Formula	Space group	Case	Functional	Remark	Result	experiment
tetragonal Pd6NiBi	#123	+2% uniaxial strain along [001]	DFT (PBEsol)	-	total magnetic moment per atom 0.16 μB per atom	-
calcite-type iron borate	-	-2% uniaxial strain along [0001]	r2SCAN meta-GGA	-	hole effective mass m_h* harmonically averaged over directions 1.055 m_0; largest local magnetic moment (spin contribution) 4.105 Bohr magnetons; total energy per atom referenced to zero strain 2.459 meV per atom; tension-positive uniaxial stress -4.208 GPa	unstrained FeBO3 (R-3c): ordered moment 4.7 μB (for Fe, at 77 K)
tetragonal K3Na2Br5	#139	on the lattice of K3In2Br5	rSCAN	-	electron effective mass 0.39 m_0	-
tetragonal Cu2AuSn	#123	-	LAK	doubtful: it includes the strain energy of another functional's geometry	formation energy from the elements 0.12 eV/atom	-
cubic RhPtAl2	#225	-	SCAN+rVV10	-	DOS near E_F (about ±0.2 eV) 0.632 states/eV per atom; average v_F 4.810 10⁵ m/s	-
orthorhombic Y2Pt3Pd3	#47	-	r2SCAN meta-GGA	-	average volume per atom 17.2 Å3/atom	-
CdHgZn2S4	P1	-	HSE06 hybrid DFT	-	average volume per atom 22.7 Å3/atom	-
orthorhombic ScInTe3	#36	-1.5% uniaxial strain along [100]	MACE-MPA-0+D3(BJ) (machine-learned potential)	-	total energy per atom referenced to zero strain 1.015 meV per atom; tension-positive uniaxial stress -0.676 GPa	-
monoclinic Ca2NiN2	#12	+0.5% uniaxial strain along [010]	r2SCAN+rVV10	-	average volume per atom 14.9 Å3/atom	unstrained Ca2NiN2 (I4/mmm): volume 15.56 Å³/atom (297 K, diffraction)
TiAu4	C2/m	-	RPA@r2SCAN	-	ΔE relative to I4/m 58.53 meV per atom	-
rhombohedral Mg5SSeTe3	#160	-	r2SCANh	-	calculated E_g^dir 2.772 eV	-
Ta4MoRuC2N4	Cm	+1.5% biaxial strain in the (001) plane, other dimensions held	DFT (PBEsol)	-	DOS near E_F (about ±0.4 eV) 0.446 states/eV per atom; total energy per atom referenced to zero strain 9.380 meV per atom; mean in-plane stress σ_∥ (positive = tensile) 8.811 GPa	-
Cu2Sb-type manganese aluminum germanide	-	-	rev-vdW-DF2+SOC	-	DOS near E_F (about ±0.2 eV) 0.566 states/eV per atom; largest local magnetic moment (spin contribution) 1.746 Bohr magnetons; highest atom-resolved orbital moment m_L in absolute value 0.021 Bohr magnetons	ordered moment 1.4 μB (powder, for Mn, neutron diffraction)
NaLiVF6	P312	-	r2SCAN+SOC	-	total magnetic moment per atom 0.11 μB per atom	-
monoclinic In2SnSe3	#11	-	vdW-DF2	doubtful: it includes the strain energy of another functional's geometry	formation energy from the elements -0.44 eV/atom	-
MoAg4	I4/m	-	DFT (PBEsol)	-	DOS near E_F (about ±0.2 eV) 0.590 states/eV per atom; degree of spin polarisation around E_F 61.47 %; largest local magnetic moment (spin contribution) 1.864 Bohr magnetons	-
trigonal Co3AuAl4	#156	-	rVV10	-	average volume per atom 14.2 Å3/atom	-
AuGeSb	F-43m	+3% uniaxial strain along [110]	r2SCAN meta-GGA	-	DOS near E_F (about ±0.2 eV) 0.261 states/eV per atom; average v_F 7.557 10⁵ m/s; total energy per atom referenced to zero strain 2.278 meV per atom; tension-positive uniaxial stress 1.080 GPa	-
tetragonal CoPd2	#139	-	WC	-	calculated electronic band gap 0.00 eV	-
Ag6Si	P4/mmm	-	DFT (PBEsol)	without LO-TO splitting	ω_max(Γ) 284 cm⁻¹	-
triclinic AgCuHgGeTe4	#1	-	N12	doubtful: it includes the strain energy of another functional's geometry	formation energy from the elements -0.06 eV/atom	-
hexagonal zirconium monoxide	#189	-	PET-MAD-S 1.6 (machine-learned potential)	-	average volume per atom 13.0 Å3/atom	ZrO (Fm-3m): volume 12.33 Å³/atom (diffraction)
orthorhombic V5Ir	#65	-	TM	doubtful: it includes the strain energy of another functional's geometry	formation energy from the elements -0.32 eV/atom	-
rhombohedral Al7P2As3Bi2	#160	-	HSE06 hybrid DFT	-	calculated E_g^dir 0.404 eV	-
tetragonal PuPt2Si2	#129	+1% biaxial strain in the (001) plane	DFT (PBEsol)	not the ground state	total magnetic moment per atom 1.07 μB per atom	-
trigonal Ni2In	#164	-	r2SCAN meta-GGA	-	average volume per atom 13.5 Å3/atom	Ni2In (P63/mmc): volume 13.56 Å³/atom (diffraction)
Ag3CuBr8	R-3m	-	PBEsol+DMFT	-	long-time d-shell moment in the paramagnet (maximum over sites) 0.003 Bohr magnetons; largest instantaneous d-electron local moment 0.211 Bohr magnetons; m*/m_band 1.000	-
monoclinic Ge2Bi2Se5	#8	-	evGW0@r2SCAN	-	calculated electronic band gap 0.52 eV	-
Sr3Ta2O3S4	P63	-	DFT (PBEsol)	-	average volume per atom 20.1 Å3/atom	-
tetragonal BaAgPTe4	#82	-	BLYP	-	calculated E_g^dir 0.932 eV	-
cubic ZrMnIrSn	#216	on the lattice of TiMnIrSn	DFT-LDA	-	largest local magnetic moment (spin contribution) 0.000 Bohr magnetons	-
tetragonal Ni2FeGaN	#123	-	HSE06 hybrid DFT	without LO-TO splitting	ω_max(Γ) 646 cm⁻¹	-